| Compound | Symmetry | System | experiment | Functional | Volume [Å3/atom] |
|---|---|---|---|---|---|
| BeHg3S2Se2 | Fmm2 | -2% biaxial strain in the (001) plane | - | TM | 23.5 |
| ZrAgIn | F4̄3m | - | - | DFT-r2SCAN | 22.6 |
| ZrSi₃C₄ | P4̄m2 | - | - | GFN1-xTB (tight binding) | 12.5 |
| ZrCuAl2 | P4/mmm | - | - | DFT-PBEsol | 16.0 |
| half-Heusler TaCoSn | F-43m | - | - | DFT-r2SCAN | 17.3 |
| Ti4GaSiC2 | P-6m2 | - | - | DFT-PBEsol | 13.0 |
| TiMoReS₆ | Cm | under an applied pressure of 3 GPa | - | BEEF-vdW | 17.6 |
| NbPt₂ | I4/mmm | - | NbPt2 (Immm): volume = 15.60 Å³/atom (diffraction) | HSEsol | 15.7 |
| LiAgO | F-43m | - | - | DFT-HSE06 | 12.7 |
| KTlI₂ | R3m | +3% uniaxial strain parallel to [112̄0] | - | SG4 | 43.4 |
| ZnSnBi₂ | I4̄2d | -1.5% uniaxial strain parallel to [001] | - | PET-OMat-S (machine-learned potential) | 36.2 |
| D022 TaPd₃ | - | - | volume = 15.01 Å³/atom (diffraction) | SCAN | 15.0 |
| SrInAlTe₄ | P4/nbm | - | - | DFT-PBEsol | 33.8 |
| In₈PAs₇ | R3m | - | - | PET-OMat-S (machine-learned potential) | 29.3 |
| Cd₅S₄Se | Cm | - | - | DFT-r2SCAN | 26.0 |
| Mg₂CdHg₄Se₇ | R3m | - | - | DFT-PBEsol | 28.0 |
| CrRh | Pmma | under an applied pressure of 4 GPa | - | BLYP | 13.2 |
| Pt2Fe7 | P-31m | - | - | EAM (force field) | 11.9 |
| Cd2Hg2ZnSe5 | Cm | - | - | DFT-HSE06 | 27.9 |
| Sc₄S | R3̄m | under an applied pressure of 2 GPa | - | DFT-PBEsol | 21.2 |
| ZrIrCu | Cmcm | - | - | DFT-HSE06 | 16.4 |
| W₄Mo₂C₃Si₃ | P3m1 | - | - | DFT (LDA) | 12.2 |
| Sc₂ZrN₂ | Immm | - | - | DFT-r2SCAN | 14.2 |
| NaRhS₂ | P3̄m1 | +2% uniaxial strain parallel to [112̄0] | - | DFT-PBEsol | 17.7 |
| bct Si | I4/mmm | - | Si (Fd-3m): volume = 20.02 Å³/atom (diffraction) | r2SCAN+rVV10 | 21.1 |
| Cu₂ZnZrSe₄ | I4̄2m | - | - | DFT-PBEsol | 22.5 |
| Cs₃RbTl₂In₂Te₄ | Pm | - | - | DFT (LDA) | 40.7 |
| Pt₂AgGa | P4/mmm | - | - | TM | 15.1 |
| Al₂NP | Pmc2₁ | -4.5% uniaxial strain parallel to [010] | - | DFT-PBEsol | 14.4 |
| Ge₂N₂O | Cmc2₁ | -1% uniaxial strain parallel to [010] | unstrained Ge2N2O (Cmc21): volume = 13.68 Å³/atom (diffraction) | BEEF-vdW | 14.1 |
| LaPtCu₄ | F4̄3m | - | - | r2SCAN+SOC | 15.3 |
| Mg₆Ir₂Rh | P3̄m1 | - | - | PET-OMAD-S (machine-learned potential) | 16.3 |